How well do first-principles methods describe UNb3O10 (Fddd)?

### Volume
| source | value | notes |
|---|---|---|
| r2SCAN+U | 13.57 Å³/atom | calculated |
| lab | 13.44 Å³/atom | diffraction |